Calculated properties

MgMn6Sn4As2 (P6/mmm, hexagonal) was studied in r2SCAN, where its total magnetic moment per atom equals 0.00 μB per atom. MgAl2TiO6 (R3, rhombohedral) was studied in HSE06, where its calculated energy band gap equals 5.30 eV. NaCu6O8 (Fm-3m, cubic) was studied in r2SCAN, where its formation energy from the elements equals -0.75 eV per atom. Within PBE, HfTa3Ge (P4/nmm) is found to have a total magnetic moment per atom of 0.00 μB per atom. Within r2SCAN+rVV10, Cs2SrMn4As4 (I4/mmm, tetragonal) is found to have a total magnetic moment per atom of 0.00 μB per atom. Within r2SCAN, Ba3WB2O9 (Cm, monoclinic) is found to have a bulk modulus B of 65 GPa. Cs2HfI6 (Fm-3m, cubic) was studied in vdW-DF-cx, where its total magnetic moment per atom equals 0.00 μB per atom. NaCrSe2 (R-3m, rhombohedral) was studied in HSE06, where its calculated minimum direct energy gap equals 2.06 eV. Mn7O8 (I4/mmm, tetragonal) was studied in r2SCAN+U, where its maximum atomic magnetic moment μ_max equals 4.12 μB, its μ_0M_s equals 0.00 T and its abs((N_↑ − N_↓)/(N_↑ + N_↓)) at EF equals 0.0 %. RbLa(CO3)2 (R-3m) was studied in r2SCAN, where its V/N equals 16.3 Å^3/atom. Gd8Mg5Ni4 (P2/m, monoclinic) was studied in r2SCAN, where its maximum atomic magnetic moment μ_max equals 7.16 μB, its μ_0M_s equals 0.00 T, its abs((N_↑ − N_↓)/(N_↑ + N_↓)) at EF equals 0.0 % and its lowest energy among non-FM spin configurations, referenced to FM equals -14.4 meV per magnetic atom. Within r2SCAN+U, NaFeO2 (Fd-3m, cubic) is found to have a total magnetic moment per atom of 0.00 μB per atom. Experiment gives NaFeO2 (R-3m) a saturation moment per atom of 1.25 μB (in a saturating field, pulsed-field magnetization to 25 T).